When CaF2 (Fm-3m) is measured, the highest zone-centre phonon is 323 cm⁻¹ (fluorite, single crystal, 300 K, Raman spectroscopy). cubic calcium fluoride was studied in PBE (remark: without LO-TO splitting), where its highest Γ-point phonon frequency equals 306 cm⁻¹. Within PBEsol, a two-dimensional structure of NbOBrI (+3% biaxial strain in its plane) is found to have an electron affinity χ of 4.1 eV. orthorhombic NaMnAsO4 [No. 62] was studied in PBEsol+U (remark: not the ground state), where its magnetization M equals 0.7 μ_B/atom. A two-dimensional structure of CaZnCl4 (+3% biaxial strain in its plane) was studied in PBE, where its VBM depth below vacuum equals 7.8 eV. In experiments on BaSb2 (P21/m), the volume is 35.13 Å³/atom (diffraction). Within PET-OMat-S (machine-learned potential), cubic BaSb2 [No. 205] is found to have an average volume per atom of 48 A^3/atom. Within PBEsol, orthorhombic CdHg2S3 [No. 44] is found to have a formation energy of -0.3 eV atom⁻¹. Within r²SCAN, rhombohedral cadmium metagermanate [No. 167] (+2% biaxial strain in the (0001) plane) is found to have a reciprocal of the direction-averaged inverse hole effective mass of 2.078 m0, an E(ε) − E(0) of 11.82 meV per atom and an avg. in-plane stress (+ = tension) of 9.096 GPa. In the lab, unstrained CoFe (ordered CsCl type, Pm-3m) shows an ordered moment of 3.05 μB (for Fe, approximate). orthorhombic CoFe [No. 65] (-3% biaxial strain in the (001) plane) was studied in PBEsol, where its density of electronic states g(E) within roughly 0.2 eV on either side of the Fermi level equals 0.944 states/eV per atom, its spin polarization near E_F equals -57.35 %, its maximum site-projected spin moment equals 2.459 μB and its avg. in-plane stress (+ = tension) equals -14.25 GPa. Within r²SCAN, Ni4SiGe [P-6m2] is found to have a theoretical energy band gap of 0.0 eV. tetragonal ordered PbS0.5Se0.5 [No. 123] (+1.2% biaxial strain in the (001) plane) was studied in PBEsol, where its average volume per atom equals 28 A^3/atom. Within PET-MAD-S 1.6 (machine-learned potential), triclinic CdVAsO6 [No. 2] is found to have an average volume per atom of 12 A^3/atom. When NaCl (Fm-3m) is measured, the density is 2.16 g/cm³ (face-centred cubic) and a = 5.639 Å (single crystal, equal to 2d of 200 planes). Within PBEsol, rock-salt sodium chloride [No. 225] is found to have a mass density of 2.212 g cm⁻³, an average nearest-neighbor distance ⟨d_NN⟩ of 2.799 angstrom, an a-axis lattice constant of 5.598 angstrom and a Cl-site bond length averaged over the 6 nearest neighbours of 2.799 angstrom. orthorhombic PbSnSbH [No. 38] was studied in SCAN (remark: doubtful: it includes the strain energy of another functional's geometry), where its formation energy equals 0.3 eV atom⁻¹. Within MACE-MPA-0 (machine-learned potential), half-Heusler ScNiSb is found to have a shear modulus (VRH average) of 66.50 GPa, an aggregate Young's modulus Y (VRH) of 168.3 GPa, an elastic constant C11 of 208.5 GPa, an elastic constant C12 of 75.07 GPa, an elastic constant C44 of 66.37 GPa and an isotropic Poisson ratio (VRH) of 0.265. cubic AgInSn [No. 216] was studied in PBEsol, where its formation energy equals 0.2 eV atom⁻¹. Within PBE+U, orthorhombic ErEu2Rh2Ge2 [No. 57] is found to have an a-axis lattice constant of 5.881 angstrom, a b-axis lattice constant of 7.884 angstrom and a lattice constant c of 13.59 angstrom. B2 CoGa was studied in PET-OMat-S (machine-learned potential) (remark: without LO-TO splitting), where its highest Γ-point phonon frequency equals 227 cm⁻¹. Within PBEsol, cubic ordered K0.5Rb0.5CoF3 [No. 225] is found to have a density of electronic states g(E) within roughly 0.2 eV on either side of the Fermi level of 1.534 states/eV per atom and a maximum site-projected spin moment of 2.533 μB. orthorhombic silver ferrite [No. 63] was studied in r²SCAN+rVV10, where its magnetization M equals 0.0 μ_B/atom. A sheet of Hf3SnSe2S6 was studied in PBEsol, where its work function Φ equals 6.2 eV. In the lab, GaSb (sphalerite, F-43m) shows a density of 5.619 g/cm³. 2H-gallium antimonide was studied in PBEsol, where its mass density equals 5.603 g cm⁻³, its average nearest-neighbor distance ⟨d_NN⟩ equals 2.638 angstrom, its a-axis lattice constant equals 4.300 angstrom, its lattice constant c equals 7.088 angstrom and its Sb-site bond length averaged over the 4 nearest neighbours equals 2.641 angstrom. hexagonal FeCo2Pt [No. 187] was studied in PBEsol, where its orientation-averaged ρλ product equals 8.231 10⁻¹⁶ Ω m², its basal-plane resistivity scaling figure of merit (ρ_0λ) equals 7.045 10⁻¹⁶ Ω m² and its c-axis resistivity–mean free path product equals 12.41 10⁻¹⁶ Ω m². Experimentally, Na2S (Fm-3m) has a volume of 23.39 Å³/atom (diffraction). Within PBEsol, antifluorite sodium sulphide is found to have an average volume per atom of 23 A^3/atom. In3GaSe4 [P3m1] (+1% biaxial strain in the (0001) plane, other dimensions held) was studied in rev-vdW-DF2 (remark: doubtful: the gap is so narrow that the bands may be crossed or inverted), where its theoretical minimum direct band gap equals 0.091 eV.